First-principles data

Rh2Zn3Ga2 [C2/m] by DFT-r2SCAN → formation enthalpy -0.44 eV/atom
Hg₂NbBr₅ (mercury niobium bromide) [#107] by r2SCAN+rVV10 → formation enthalpy -0.68 eV/atom
Cs2KNaS2 [Ibam] by r2SCAN+rVV10 → formation enthalpy -1.29 eV/atom
intermetallic Y₂Zn₁₇ [#194] by DFT-r2SCAN → formation enthalpy -0.28 eV/atom [measured: Y2Zn17 (R-3m): formation enthalpy = -533 kJ/mol (298 K, Zn vapour pressure)]